Crystal; Symmetry; System; experiment; Functional; Remark; Result
tetragonal SiS2; I-42d; +1.6% biaxial strain in the (001) plane; -; HSE06; -; computed electronic band gap 4.3 eV
IrSi2; I4/mcm, #140; -; -; LDA; -; N(E) within ~0.2 eV of EF 0.290 states/eV per atom
KAgZn3O4; Cm, #8; -; -; PBEsol; -; computed electronic band gap 0.3 eV
LiMn2IO6; R3, #146; -; -; PBEsol; -; bulk modulus B0 86 GPa
CsInBr3; Imm2, #44; -; -; PBEsol; doubtful; direction-averaged hole mass mh (harmonic mean) 1.561 m₀
KLiIn2Se4; I-4; -; -; r²SCAN; doubtful: two programs disagree under PBEsol; direction-averaged hole mass mh (harmonic mean) 0.918 m₀
niobium-germanium; Pm-3m, #221; -; Nb3Ge (Pm-3n): volume 17.25 Å³/atom (diffraction); mBEEF; -; average volume per atom 17 A^3/atom
copper(III) fluoride; R-3c, #167; (10-10)-plane biaxial strain: +1.2%; -; HSE06; doubtful; "E(ε) − E(0) -139.6 meV/atom; mean in-plane stress σ∥ (positive = tensile) -1.650 GPa"
RbLiSnCl6; P312; +1.6% biaxial strain in the (0001) plane; -; PBEsol; -; frequency of the lowest Γ-point optical mode (negative values denote imaginary frequencies) 41.58 1/cm
NaScTe2; R-3m, #166; -; -; r²SCAN; -; computed minimum direct band gap 1.558 eV
CaPtAs2O8; C2/m; -1% biaxial strain in the (001) plane; -; r²SCAN; without LO-TO splitting; maximum zone-center phonon frequency (no LO-TO splitting) 941 1/cm
Cu2ScAlS3Se; P1, #1; -; -; r²SCAN; -; frequency of the lowest Γ-point optical mode (negative values denote imaginary frequencies) 64.76 1/cm
RaInO6I; P312, #149; -; -; LDA; doubtful; direction-averaged hole mass mh (harmonic mean) 2.323 m₀
SrCd5; P6/mmm, #191; -; -; SOGGA11; doubtful: it relaxed to a cell whose proportions differ from the given one's by over 8%; N(E) within ~0.2 eV of EF 0.511 states/eV per atom
BeZnS2; P3m1, #156; -; -; WC; -; average electron effective mass 0.46 m₀
ZrRuCoGa; F-43m; -; -; PBEsol; -; frequency of the lowest Γ-point optical mode (negative values denote imaginary frequencies) 193.4 1/cm
TiVGe; I4/mmm, #139; +1% [100] uniaxial strain; -; HSE06; -; computed electronic band gap 0.0 eV
ZrTiSi; P4/nmm, #129; -; -; PBEsol+DMFT; -; computed electronic band gap 0.0 eV
ordered InP0.25As0.5Sb0.25; R3m, #160; -; -; PBEsol; -; bulk modulus B0 53 GPa
PtSBr2; P21/m, #11; (100)-plane biaxial strain: -1%; -; r2SCAN+rVV10; -; "E(ε) − E(0) 1.047 meV/atom; mean in-plane stress σ∥ (positive = tensile) -0.686 GPa"
BaPdSi2Ge; Fmm2; -; -; PBEsol; -; "N(E) within ~0.4 eV of EF 0.334 states/eV per atom; maximum zone-centre vibrational frequency of the computational cell 342.5 1/cm; ΔH_mix relative to BaPdSi3 (I4mm) and BaPdGe3 (I4mm) 6.632 meV/atom"
chalcopyrite CuBSe2; -; (100)-plane biaxial strain: -1.5%; -; HISS+SOC; -; frequency of the lowest Γ-point optical mode (negative values denote imaginary frequencies) 77.15 1/cm
Nb3Pd2; I4/mmm, #139; (001)-plane biaxial strain: +1.5%; -; r²SCAN; -; lattice strain Δd/d0 of the (001) planes -1.152 %
ZrTi2Ni3Si3; P3m1, #156; +3% (0001) biaxial strain, out-of-plane dimension fixed; -; r²SCAN; without LO-TO splitting; maximum zone-center phonon frequency (no LO-TO splitting) 341 1/cm
L21 TiCo2Al; -; +2% strain along [110], no Poisson relaxation; unstrained TiCo2Al (Fm-3m): saturation moment per atom 0.177 μB (at 4.2 or 5 K); r²SCAN; -; magnetic moment 0.2 μ_B/atom
InGa5BAs7; R3m, #160; +3% strain along [0001], no Poisson relaxation; -; PET-OMAD-S+D3(BJ) (machine-learned potential); -; "E(ε) − E(0) 8.885 meV/atom; uniaxial stress (tension positive) 4.305 GPa"
ordered Zr0.25Hf0.75C; Cmmm, #65; same cell size and shape as ZrTa3C4; -; HSE06; -; N(E) within ~0.2 eV of EF 0.095 states/eV per atom
Cu3In2Ge; P6/mmm, #191; -; -; PBEsol; -; bulk modulus B0 96 GPa
Co3InAl2; P4/mmm, #123; -; -; r²SCAN; -; N(E) within ~0.2 eV of EF 0.453 states/eV per atom
La6N2O2Se3S; Cm; -; -; HSE06; -; computed electronic band gap 2.9 eV
3R-copper indium oxide; -; -0.5% [0001] uniaxial strain; -; r²SCAN; -; "E(ε) − E(0) 0.304 meV/atom; uniaxial stress (tension positive) -1.399 GPa"
ordered Mg0.25Cd0.75At2; I-42m, #121; -; -; rVV10; -; "direction-averaged hole mass mh (harmonic mean) 0.401 m₀; GH 5.70 GPa; modulus of elasticity (Hill average) 15.34 GPa; maximum zone-centre vibrational frequency of the computational cell 253.0 1/cm; ΔH_mix relative to MgAt2 (P42/nmc) and CdAt2 (P42/nmc) 0.606 meV/atom; Hill-averaged Poisson ratio 0.345"